DFT results

Within r2SCAN+rVV10, wurtzite AlN alloyed with Ca and Ti at 25% and 25% of the cation sites, respectively (stress-free, one quasi-random Al24Ca12Ti12N48 cell) (remark: not checked against measurements) is found to have a lattice constant a of 3.334 Å and a lattice constant c of 5.116 Å.
Within HSE06, wurtzite Al0.67Sc0.33N with Si on 18.8% of the cation sites and compensating vacancies on 6.25% of the cation sites (stress-free, one quasi-random Al20Sc16Si9N48 cell) (remark: not checked against measurements) is found to have a lattice constant a of 3.264 Å and a lattice constant c of 4.878 Å.
yttrium- and molybdenum-doped TiO2 anatase (2 Y and 1 Mo in place of titanium in 8 formula units) (lowest arrangement found, stress-free, space group P1, the ideal anatase cell's axes a ≤ b) was studied in LDA (remark: not checked against measurements; the anatase cell is partly reconstructed), where its lattice constant a equals 3.688 Å, its lattice constant b equals 3.780 Å, its lattice constant c equals 10.521 Å, its volume per formula unit equals 36.04 Å³ and its largest deviation of a cell angle from 90° equals 10.1 degrees.
polar orthorhombic (Pca21) HfO2 with Sn on 3.12% of the cation sites and uncompensated vacancies on 3.12% of the O sites (stress-free, one quasi-random Hf31SnO62 cell) was studied in PBEsol (remark: not checked against measurements), where its lattice constant a equals 5.234 Å, its lattice constant b equals 5.010 Å and its lattice constant c equals 5.049 Å.
layered hexagonal (held flat) AlN with In on 8.33% of the cation sites, with the dopants filling whole columns along c (stress-free, Al44In4N48 cell) was studied in r2SCAN+rVV10 (remark: not checked against measurements), where its lattice constant a equals 3.321 Å and its lattice constant c equals 4.242 Å.
YPdPb (P-62m) was studied in r²SCAN, where its lattice constant a equals 7.787 Å and its lattice constant c equals 3.883 Å.
Within RPBE, ZrPd2 (I4/mmm) (remark: the lattice has imaginary phonons at 295 K in one or more functionals) is found to have a lattice constant a of 3.489 Å and a lattice constant c of 8.824 Å. Experimentally, ZrPd2 (I4/mmm) has a = 3.41 Å (MoSi2 type).
perovskite-structured SrSnO3 ((110) film at +2% biaxial strain, space group Pnma, pseudocubic axes a ≤ b) was studied in r2SCAN+rVV10 (remark: not checked against measurements), where its lattice constant a equals 4.044 Å, its lattice constant b equals 4.044 Å, its lattice constant c equals 4.118 Å, its volume per formula unit equals 67.29 Å³, its mean bond angle at the anions that join octahedra equals 157.8 degrees and its largest deviation of a cell angle from 90° equals 2.1 degrees.
Within LDA, calcium and vanadium co-doped AlN, hexagonal BN-like polymorph with planarity enforced, 4.17% and 2.08% of cation sites respectively (stress-free, one quasi-random Al45Ca2VN48 cell) (remark: not checked against measurements) is found to have a lattice constant a of 3.305 Å and a lattice constant c of 4.138 Å.
Mg-doped rocksalt Al0.67Sc0.33N with 18.8% cation substitution and charge-compensating vacancies on 6.25% of the nitrogen sites (stress-free, one quasi-random Al23Sc16Mg9N45 cell) was studied in LDA (remark: not checked against measurements), where its lattice constant a equals 4.247 Å.
zinc-blende AlSb was studied in HSE06 (as a correction to r2SCAN forces), where its lattice constant a equals 6.154 Å. As measured, it has a = 6.136 Å (sphalerite, 298 K).
Within r²SCAN, RhIn3 (P42/mnm) is found to have a lattice constant a of 7.027 Å and a lattice constant c of 7.190 Å. As measured, it has a = 6.983, c = 7.111 Å (single crystal, single-crystal XRD).